Calculated properties

Task: estimate the r²SCAN result for IrSi₂Ti(100) surface (Pmn2₁) (film thickness 5.9 Å).
Answer: work function 4.71 eV

Q: What does GGA-PBEsol give for Al₂CdPt(101̄0) surface (P3̄m1) (film thickness 10.7 Å)?
A: The work function is 4.12 eV.

Task: estimate the DFT-LDA result for a sheet of HfTiSe4 (C2/m) (3 layers).
Answer: work function 5.60 eV

Experimentally, YB6 (Pm-3m) has a work function of 2.22 eV (Richardson work function, thermionic emission).
Task: estimate the r²SCAN result for the (111) surface of YB6 (Pm-3m) (11.7 Å film).
Answer: work function 4.16 eV

Q: What does GGA-PBEsol give for the (001) surface of Ti2NbN3 (I4/mmm) (12.9 Å film)?
A: The work function is 3.14 eV.

Q: What does GGA-PBEsol give for rutile IrO₂(100) surface (film thickness 9.1 Å)?
A: The work function is 6.37 eV.

Q: What does DFT-LDA give for a slab cut parallel to the (001) plane of HfNi (~8 Å thick, outermost Hf replaced by Zr)?
A: The work function is 4.19 eV.

Task: estimate the GGA-PBEsol result for NOTi₂(112̄0) surface (R3̄m) (film thickness 6.0 Å).
Answer: work function 3.05 eV

Task: estimate the GGA-PBEsol result for BiPb(110) surface (P4/mmm) (film thickness 7.5 Å).
Answer: work function 3.89 eV

Task: estimate the GGA-PBEsol result for SeTi(001) surface (Pnma) (film thickness 12.3 Å).
Answer: work function 4.04 eV

In the lab, PdSe2 (puckered pentagonal layered, Pbca) shows a work function of 4.88 eV (film, 20 layers, Kelvin probe force microscopy).
Task: estimate the GGA-PBEsol result for cubic PdSe₂(010) surface (film thickness 6.3 Å).
Answer: work function 5.25 eV

As measured, the (110) surface of Al (Fm-3m) has a work function of 4.06 eV (fcc, (110) face).
Q: What does PBEsol+D3(BJ) give for Al(110) surface (film thickness 4.3 Å)?
A: The work function is 4.27 eV.

Q: What does rev-vdW-DF2 give for N₂NbTa(100) surface (Imm2) (film thickness 4.4 Å)?
A: The work function is 4.24 eV.

In the lab, WN (phase not stated) shows a work function of 5 eV.
Task: estimate the rSCAN result for the (10-10) surface of WN (P63mc) (10.1 Å film).
Answer: work function 4.95 eV

Task: estimate the GGA-PBE result for an antimony substitutional on copper in a sheet of CuO₂Sn (Sb doping level: 11.1%) (remark: doubtful).
Answer: work function 4.81 eV

Q: What does GGA-PBE give for a two-dimensional crystal of CdGeSe₃ (R3m) (2-layer slab) (remark: doubtful)?
A: The work function is 6.19 eV.

Q: What does GGA-PBE give for C₃NbTa₂(001) surface (Immm) (film thickness 9.5 Å)?
A: The work function is 4.01 eV.

Q: What does GGA-PBEsol give for NiPdSi₂(110) surface (Pmm2) (film thickness 4.6 Å)?
A: The work function is 4.92 eV.

In the lab, B6Ca (Pm-3m) shows a work function of 2.9 eV (thermionic emission).
Q: What does DFT-LDA give for B₆Ca(110) surface (Pm3̄m) (film thickness 14.6 Å)?
A: The work function is 5.27 eV.

Task: estimate the r2SCAN+SOC result for the (11-20) surface of ScAuGe (P63mc) (6.5 Å film) (remark: doubtful: the cells may differ in a second way, such as a distortion that only some of them made, so their differences needn't come from the stated change).
Answer: work function 4.48 eV

Task: estimate the GGA-PBE result for AgCuIn₄(100) surface (I422) (film thickness 6.9 Å).
Answer: work function 4.02 eV

Task: estimate the RPBE result for the (100) surface of TaNbTe8 (P422) (6.6 Å film).
Answer: work function 4.47 eV

Q: What does GGA-PBEsol give for Fe₂MnSi(110) surface (Fm3̄m) (film thickness 5.8 Å)?
A: The work function is 4.89 eV.

Q: What does optB88-vdW give for Al₅Co₂(100) surface (C2/m) (film thickness 8.4 Å)?
A: The work function is 4.52 eV.